{"compound": "Zr₄Ga₃Ge(111)", "space_group": "Pmm2, orthorhombic", "method": "r2SCAN", "E_surf [J m⁻²]": 1.66}
{"compound": "Th₂Se₅", "space_group": "Pbcn, orthorhombic", "experimental value": "volume 24.07 Å³/atom (diffraction)", "method": "r2SCANh", "average volume per atom [A^3/atom]": 24.6}
{"compound": "hübnerite (manganese tungsten oxide)", "system": "temperature: 300", "method": "HSE06", "four-phonon scattering fraction for heat-carrying phonons at 300 K (BTE, HSE06) [%]": 6.7, "Λ at κ_cum/κL = 0.5 (HSE06 phonon BTE, 300 K) [nm]": 12.9}
{"compound": "BaGdPd₂P₂", "space_group": "P6₃/mmc, hexagonal", "method": "r2SCAN", "mass per unit volume [g cm⁻³]": 7.23, "energy above the convex hull of competing phases [meV/atom]": 3, "E_coh [eV/atom]": 4.73, "D(EF) [per eV per atom]": 0.26}
{"compound": "PrAl₂Si₂(101̄3)", "space_group": "P3̄m1, trigonal", "method": "r2SCAN", "E_surf [J m⁻²]": 0.92}
{"compound": "orthorhombic Y₂TiO₅", "space_group": "Pnma, orthorhombic", "system": "element: O, site: O2", "method": "BSE on r2SCAN", "Bethe-Salpeter exciton binding energy Eb of the first O 1s absorption peak [eV]": 0.9, "O K-edge linear dichroism [Mb]": 1.83}
{"compound": "lutetium disilicate", "space_group": "P4₃2₁2, tetragonal", "method": "Boltzmann equation in r2SCAN", "wave-like tunneling fraction of the lattice thermal conductivity at 600 K from the Boltzmann transport equation with r2SCAN [%]": 16.21, "r2SCAN Boltzmann-equation mean phonon linewidth relative to frequency at 600 K [%]": 2.83, "directionally averaged lattice contribution to the thermal conductivity at 600 K (DFT, r2SCAN) [W/(m·K)]": 3.39}
{"compound": "fluorite CdF2", "space_group": "Fm-3m", "experimental value": "smallest direct gap 8.7 eV", "method": "HSE06", "calculated direct band gap [eV]": 5.82}
{"compound": "BaSr3Ti4O12", "space_group": "I4mm", "method": "HSE06", "heat of formation [eV/atom]": -3.26}
{"compound": "barium hexafluorostannate", "space_group": "R3̄, rhombohedral", "method": "rev-vdW-DF2", "magnetic moment per atom [μ_B/atom]": 0.00}
{"compound": "stannic sulfide(331)", "space_group": "Fd3̄m, cubic", "method": "r2SCAN", "remark": "perhaps lowered by a distortion", "E_surf [J m⁻²]": 0.47}
{"compound": "NdCoAl₄", "space_group": "Pmma, orthorhombic", "method": "r2SCAN", "heat of formation [eV/atom]": -0.51}
{"compound": "HfVGe", "space_group": "I4/mmm, tetragonal", "method": "r2SCAN", "shear elastic modulus [GPa]": 88, "Young's modulus E [GPa]": 219}
{"compound": "ScCrBr₆", "space_group": "P3̄1c, trigonal", "method": "r2SCAN+U+rVV10", "heat of formation [eV/atom]": -1.46}
{"compound": "ZrAl2Si", "space_group": "I-4m2", "method": "r2SCAN", "ρ(300 K) for 8 nm × 8 nm wire (r2SCAN, SOC-corrected where applicable) [μΩ cm]": 66.6, "electron transport relaxation time τtr at 300 K (Drude model, r2SCAN, incl. any SOC correction) [fs]": 19.3, "ρph(77 K) from Ziman's formula (r2SCAN, with any SOC correction) [μΩ cm]": 4.12, "plasma frequency (r2SCAN, with any SOC correction) [eV]": 2.74, "phonon-limited TCR at 300 K [% per K]": 0.385, "resistivity anisotropy ρ_max/ρ_min (r2SCAN, with any spin-orbit correction)": 2.18}
{"compound": "AcIn₄", "space_group": "Imma, orthorhombic", "method": "r2SCAN+rVV10, from the Fermi surface", "average Drude plasma frequency [eV]": 4.20}
{"compound": "In2Sn3S7", "space_group": "P21/m", "system": "(102) surface", "method": "r2SCAN+rVV10", "ionization potential (IP) [eV]": 5.44}
{"compound": "Sc₄Al₂O", "space_group": "I4/mmm, tetragonal", "method": "r2SCAN", "remark": "only rough, in a semimetal", "plasma frequency anisotropy ωp,mid/ωp,max along the principal axes": 0.75}
{"compound": "MgCdTe₂", "space_group": "P4̄m2, tetragonal", "method": "phonons at Γ and the response to a field (r2SCAN)", "total (electronic + ionic) dielectric constant passed to AMSET": 8.8, "ħω_po [meV]": 24}
{"compound": "HfTa3Ga2", "space_group": "Fmm2", "method": "r2SCAN", "bulk modulus B [GPa]": 183}
{"compound": "RhPt₃", "space_group": "I4/mmm, tetragonal", "method": "OFR2", "average volume per atom [A^3/atom]": 14.7}
{"compound": "Y2GaS", "space_group": "Cmcm", "method": "Boltzmann equation in r2SCAN+rVV10", "remark": "without scattering by electrons; metallic, and in good metals electrons carry most of the heat; the lattice part leaves out scattering by electrons, so may be too high", "ratio of maximum to minimum directional lattice thermal conductivity at 300 K from the Boltzmann transport equation with the r2SCAN functional": 2.48, "lattice thermal conductivity along the least conductive direction at 300 K (BTE, r2SCAN) [W/(m·K)]": 6.67, "average lattice thermal conductivity at 300 K from the Boltzmann transport equation with r2SCAN [W/(m·K)]": 12.23, "direction-averaged lattice thermal conductivity κL for 20 nm grains at 300 K from dispersion-corrected r2SCAN [W/(m·K)]": 3.906}
{"compound": "Ga₂SnTe", "space_group": "I4̄2d, tetragonal", "method": "r2SCANh", "magnetic moment per atom [μ_B/atom]": 0.00}
{"compound": "CsKTiO₃(001)", "space_group": "C2/c, monoclinic", "method": "r2SCAN", "E_surf [J m⁻²]": 0.40}
{"compound": "AgIn₃Sb₂Te₂", "space_group": "P4̄m2, tetragonal", "method": "Boltzmann equation in r2SCAN+rVV10", "relative coherence contribution to the lattice thermal conductivity at 300 K (dispersion-corrected r2SCAN) [%]": 2.98, "mean relative phonon linewidth at 300 K (dispersion-corrected r2SCAN) [%]": 2.7}
{"compound": "Sc2GeS", "space_group": "R-3m", "method": "r2SCAN", "ρ(300 K) for 8 nm × 8 nm wire (r2SCAN, SOC-corrected where applicable) [μΩ cm]": 61.1, "electron transport relaxation time τtr at 300 K (Drude model, r2SCAN, incl. any SOC correction) [fs]": 23.2, "ρph(77 K) from Ziman's formula (r2SCAN, with any SOC correction) [μΩ cm]": 2.65, "plasma frequency (r2SCAN, with any SOC correction) [eV]": 2.86, "phonon-limited TCR at 300 K [% per K]": 0.390, "resistivity anisotropy ρ_max/ρ_min (r2SCAN, with any spin-orbit correction)": 1.21}
{"compound": "MnGa3", "space_group": "P42/mnm", "method": "r2SCAN+DMFT at 600 K with a fixed double counting, paramagnetic, with an assumed rate for phonons", "electrical resistivity at 600 K from dynamical mean-field theory [μΩ cm]": 340}
{"compound": "Ga₂AlN₃", "space_group": "Cmc2₁, orthorhombic", "system": "temperature: 300, grain: 20", "method": "r2SCAN", "phonon thermal conductivity κph in the direction where it is highest, from the Boltzmann equation with r2SCAN at 300 K [W/(m·K)]": 123.78, "directionally averaged lattice thermal conductivity κl at 300 K for a monoisotopic composition (Peierls–Boltzmann equation, r2SCAN) [W/(m·K)]": 125.77, "4ph scattering rate Γ_4ph normalised by the total rate for heat-carrying modes at 300 K (BTE with r2SCAN force constants) [%]": 2.5, "Λ50 at 300 K (phonon BTE, r2SCAN) [nm]": 654.9, "κph,a (300 K, r2SCAN BTE) [W/(m·K)]": 111.88, "b-axis κl at T = 300 K obtained by solving the BTE with the r²SCAN functional [W/(m·K)]": 120.48}
{"compound": "stannite-type AZTS", "method": "strained cells' levels (r2SCAN, without spin-orbit coupling)", "electron DP constant [eV]": 4.3}
{"compound": "Co21In2B6", "space_group": "Fm-3m", "system": "(100) surface", "method": "r2SCAN", "E_surf [J m⁻²]": 2.18}
{"compound": "CuInTeS", "space_group": "I212121", "method": "r2SCANh", "average volume per atom [A^3/atom]": 25.5}
{"compound": "ScGeTe₄(010)", "space_group": "Cmc2₁, orthorhombic", "method": "r2SCAN+D4", "WF [eV]": 5.08}